Calculated properties

Within HSEsol, lead zirconate (PbZrO₃) (space group Pm-3m, No. 221) (lattice fixed to that of PbTiO₃) is found to have a theoretical energy band gap of 3.3 eV.
Experimentally, unstrained PbTe (Fm-3m) has a volume of 33.60 Å³/atom (diffraction). Within PET-OMat-S (machine-learned potential), rock-salt PbTe (space group Fm-3m) (-1% biaxial strain in the (001) plane) is found to have a cell volume per atom of 35 Å³/atom.
Within GGA-PBE, MgHgZn₂S₄ (space group P3m1, No. 156) (-2.4% (0001) biaxial strain) is found to have an E(ε) − E(0) of 9.209 meV/atom and an average in-plane normal stress (+ tensile, − compressive) of -2.699 GPa.
When Ga0.5In0.5Sb (alloy, F-43m) is measured, the band gap is 0.43 eV. Within PBE+D4, CuPt-ordered InGaSb2 (space group R3m) is found to have a theoretical energy band gap of 0.0 eV.
Within GGA-PBEsol, Cd₂SnSiO₆ (space group R3, No. 146) (-3.6% (10-10) biaxial strain) is found to have a CBM effective mass of 0.22 m_e.
Within GGA-PBE, LiInIr₄O₈ (space group F-43m, No. 216) is found to have a cell volume per atom of 13 Å³/atom.
A 2D sheet of CdSiS₃ was studied in rev-vdW-DF2 (remark: doubtful), where its workfunction equals 5.2 eV.
LaMnPb₂ (space group I4/mmm, No. 139) was studied in GGA-PBE (remark: not the ground state), where its cell volume per atom equals 28 Å³/atom.